compound, symmetry, case, functional, remark, result, observed
La3AlC (lanthanum aluminum carbide), "Pm-3m, #221", -, DFT (PBEsol), -, bulk modulus B_0 60 GPa, -
La2NiZnS6 (lanthanum nickel zinc sulfide), "R-3, #148", at 4 GPa, DFT (PBE), -, volume strain ε_V -4.559 %, -
InGaAl2O6, R3, "+2% uniaxial strain along [0001], other dimensions held", HSE06@PBE, -, computed band gap 4.84 eV, -
PtNi3GeSi3, Pm, +1.5% biaxial strain in the (001) plane, DFT (PBEsol), -, first-shell Pt bond distance (max.) 2.826 Å; relative change in the (001) interplanar spacing -1.628 %, -
Ta3Co8Al, C2/m, at 3 GPa, DFT (PBEsol), -, computed band gap 0.00 eV, -
TiAl3-type Pt3V, -, -, MACE-MPA-0 (machine-learned potential), not the ground state, volume 15.0 Å³/atom, volume = 14.36 Å³/atom (diffraction)
Cd2SSe, -, two-dimensional crystal, DFT (PBEsol), doubtful, EA 4.74 eV, -
Rb2Sn2O5 (rubidium tin oxide), "P4/mmm, #123", -, DFT (PBE), -, bulk modulus B_0 72 GPa, -
Ga6PNAs3Sb, "Cm, #8", +1% biaxial strain in the (010) plane, DFT (PBEsol), -, density of electronic states g(E) within roughly 0.4 eV on either side of the Fermi level 0.091 states/eV per atom, -
SrHfO3 (strontium hafnium oxide), "Cmcm, #63", -, PET-OMAD-S (machine-learned potential), -, volume 13.4 Å³/atom, -
Ga4TeSe3, "P3m1, #156", "+1% biaxial strain in the (0001) plane, other dimensions held", PBE+D3(BJ), -, electron effective mass m* 0.07 m₀, -
Ga5AlP6 (gallium aluminum phosphide), "Cm, #8", -, DFT (PBE), -, avg. NN distance at the P site (4 neighbors) 2.384 Å, -
CsAgO (cesium silver oxide), "I4/mmm, #139", started as I4/mmm, DFT (PBE), -, formation energy per atom -0.78 eV atom⁻¹, -
Mg3B2S6, Pnnm, -, MACE-MPA-0 (machine-learned potential), without LO-TO splitting, maximum zone-center phonon frequency (no LO-TO splitting) 792 cm-1, -
Ni4SiPd3, "Pm, #6", spins ferromagnetic, DFT (PBEsol), -, unit cell dimension a 4.641 Å; lattice parameter b 4.115 Å; length of lattice vector c 5.104 Å; D_calc 9.975 g/cm³; mean nearest-neighbour (NN) spacing 2.408 Å; interaxial angle β in the conventional cell 96.25 °, -
Al-Cu compound AlCu3, "Pmm2, #25", -, rSCAN, -, density of electronic states g(E) within roughly 0.2 eV on either side of the Fermi level 0.266 states/eV per atom, -
Ge5Sn, "R32, #155", -, DFT (PBE), -, formation energy per atom 0.31 eV atom⁻¹, -
Sr4GeBr4, P-43m, -, PBE+D3(BJ), -, volume 40.7 Å³/atom, -
Co-Cu compound CoCu, "P6_3/mmc, #194", -, DFT (PBE), -, net magnetization 0.76 Bohr magnetons per atom, -
1T-TaSe2, -, "-3% biaxial strain in the (0001) plane, other dimensions held", PBE+D3(BJ), -, density of electronic states g(E) within roughly 0.2 eV on either side of the Fermi level 0.439 states/eV per atom; mean magnitude of the group velocity on the Fermi surface 6.607 10⁵ m/s; elastic strain energy 22.31 meV/atom; mean biaxial stress (tension positive) -6.152 GPa, -
GeS, "R3m, #160", -, DFT (PBE), -, computed minimum direct band gap 0.505 eV, "GeS (Pnma): smallest direct gap = 1.6 eV (single crystal, room-temperature absorption)"
PbCdS2 (lead cadmium sulfide), "P3m1, #156", -, DFT (PBE), doubtful: it includes the strain energy of another functional's geometry, formation energy per atom -0.49 eV atom⁻¹, -
Mn-Pt-Ag-Pb compound MnPtAgPb, "P-43m, #215", -, LDA (VWN), doubtful: it includes the strain energy of another functional's geometry, relative energy vs. F-43m ordering 16.55 meV/atom, -
YGaN2, R-3m, -, DFT (PBE), -, volume 12.2 Å³/atom, -
LuScAl2O6 (lutetium scandium aluminum oxide), "P4/mmm, #123", -, MACE-MPA-0 (machine-learned potential), -, Hill shear modulus 131.1 GPa; E_Hill 325.1 GPa; elastic stiffness coefficient c11 403.8 GPa; elastic stiffness coefficient c12 110.7 GPa; elastic stiffness coefficient c13 110.0 GPa; elastic stiffness coefficient c33 408.4 GPa, -
anatase (TiO2), -, +1% biaxial strain in the (001) plane, DFT (PBEsol), -, relative change in the (001) interplanar spacing -1.466 %, -
anti-K2NiF4-type Ca4P2O, -, -, HSE06@PBE, -, computed minimum direct band gap 2.474 eV, -
Ta3AlC4 (tantalum aluminum carbide), "Cmmm, #65", -, LAK, -, formation energy per atom -0.45 eV atom⁻¹, -
MgCa2Zn2O5 (magnesium calcium zinc oxide), "R3m, #160", -, DFT (PBE), -, formation energy per atom -2.14 eV atom⁻¹, -
HfSe2 (hafnium selenide), -, "two-dimensional crystal, +1.6% biaxial strain in its plane", DFT (PBEsol), -, EA 4.98 eV, -
Al2NP, "R3m, #160", +3% biaxial strain in the (0001) plane, MACE-MPA-0 (machine-learned potential), without LO-TO splitting, maximum zone-center phonon frequency (no LO-TO splitting) 644 cm-1, -
Na2SO4-V, -, "+4.5% biaxial strain in the (001) plane, other dimensions held", RPBE, -, electron effective mass m* 0.54 m₀, -